Calculated properties

## CoNi$_{3}$ (space group R$\bar{3}$m)
DFT-r2SCAN results
remark: without LO-TO splitting
highest phonon wavenumber at q = 0 (without LO–TO splitting): 302 cm-1

## LaOH (space group R$\bar{3}$m)
DFT-PBEsol results
remark: without LO-TO splitting
highest phonon wavenumber at q = 0 (without LO–TO splitting): 910 cm-1

## Pd$_{2}$Cu$_{2}$InSn (space group I4mm), (110) plane strained biaxially by +1.6%, remaining dimensions unchanged
DFT-PBEsol results
remark: without LO-TO splitting
highest phonon wavenumber at q = 0 (without LO–TO splitting): 199 cm-1

## RhPdZnAl (space group P4mm), under 6 GPa
N12 results
remark: without LO-TO splitting
highest phonon wavenumber at q = 0 (without LO–TO splitting): 328 cm-1

## ScAl$_{2}$N$_{3}$ (space group P$\bar{6}$m2), -0.75% uniaxial deformation along [1$\bar{1}$00]
DFT-PBEsol results
remark: without LO-TO splitting
highest phonon wavenumber at q = 0 (without LO–TO splitting): 767 cm-1

## La2AgMg (space group Amm2)
vdW-DF results
remark: doubtful: it relaxed to a cell whose proportions differ from the given one's by over 8%; without LO-TO splitting
highest phonon wavenumber at q = 0 (without LO–TO splitting): 209 cm-1

## BeLiVO$_{4}$ (space group I$\bar{4}$), (100) plane strained biaxially by +1.5%
DFT-r2SCAN results
remark: without LO-TO splitting
highest phonon wavenumber at q = 0 (without LO–TO splitting): 886 cm-1

## Ge$_{3}$Si$_{11}$ (space group R3m)
DFT-PBEsol results
remark: without LO-TO splitting
highest phonon wavenumber at q = 0 (without LO–TO splitting): 495 cm-1

## SrAgP (space group P6$_{3}$/mmc)
DFT-r2SCAN results
remark: without LO-TO splitting
highest phonon wavenumber at q = 0 (without LO–TO splitting): 241 cm-1

## AgFe$_{2}$IO$_{6}$ (space group R3)
DFT-HSE06 results
remark: without LO-TO splitting
highest phonon wavenumber at q = 0 (without LO–TO splitting): 723 cm-1

## HfNi4Pt (space group F-43m)
DFT-HSE06 results
remark: without LO-TO splitting
highest phonon wavenumber at q = 0 (without LO–TO splitting): 380 cm-1

## Ga$_{7}$NAs$_{6}$ (space group I$\bar{4}$m2)
GFN1-xTB (tight binding) results
remark: without LO-TO splitting
highest phonon wavenumber at q = 0 (without LO–TO splitting): 349 cm-1

## Be$_{2}$Zn$_{3}$S$_{3}$Te$_{2}$ (space group R3m)
DFT-r2SCAN results
remark: without LO-TO splitting
highest phonon wavenumber at q = 0 (without LO–TO splitting): 595 cm-1

## Hg2Mg2S3Se (space group Pmm2)
PET-MAD-S 1.6 (machine-learned potential) results
remark: without LO-TO splitting
highest phonon wavenumber at q = 0 (without LO–TO splitting): 357 cm-1

## HfNbCr$_{4}$ (space group F$\bar{4}$3m), (110) plane strained biaxially by +1.5%
DFT-r2SCAN results
remark: without LO-TO splitting
highest phonon wavenumber at q = 0 (without LO–TO splitting): 376 cm-1

## MoP (space group P$\bar{6}$m2), +3.6% [11$\bar{2}$0]/[0001] shear strain
PET-OMAD-S (machine-learned potential) results
remark: without LO-TO splitting
highest phonon wavenumber at q = 0 (without LO–TO splitting): 433 cm-1
experimental value: unstrained MoP (P-6m2): highest zone-centre phonon = 409 cm⁻¹ (single crystal, Raman at room temperature)

## NbCu$_{2}$Zn$_{3}$ (space group P4/mmm)
DFT-PBEsol results
remark: without LO-TO splitting
highest phonon wavenumber at q = 0 (without LO–TO splitting): 233 cm-1

## La6MoO12 (space group R-3)
DFT-r2SCAN results
remark: without LO-TO splitting
highest phonon wavenumber at q = 0 (without LO–TO splitting): 722 cm-1

## PbSiO$_{3}$ (space group Pm$\bar{3}$m)
B3PW91 results
remark: without LO-TO splitting
highest phonon wavenumber at q = 0 (without LO–TO splitting): 564 cm-1

## In$_{2}$Ga$_{2}$NSb$_{3}$ (space group P3m1)
PET-MAD-S 1.6 (machine-learned potential) results
remark: without LO-TO splitting
highest phonon wavenumber at q = 0 (without LO–TO splitting): 541 cm-1

## Ni$_{4}$Au (space group R$\bar{3}$m), under 6 GPa
DFT-r2SCAN results
remark: without LO-TO splitting
highest phonon wavenumber at q = 0 (without LO–TO splitting): 300 cm-1

## InAlSe$_{3}$ (space group Cc)
DFT (LDA) results
remark: without LO-TO splitting
highest phonon wavenumber at q = 0 (without LO–TO splitting): 403 cm-1

## ordered Al$_{1.5}$In$_{0.5}$S$_{3}$ (space group Cm), (001) plane strained biaxially by +1%
DFT-PBEsol results
remark: without LO-TO splitting
highest phonon wavenumber at q = 0 (without LO–TO splitting): 509 cm-1

## RuSbAs (space group P21/c)
DFT-r2SCAN results
remark: without LO-TO splitting
highest phonon wavenumber at q = 0 (without LO–TO splitting): 286 cm-1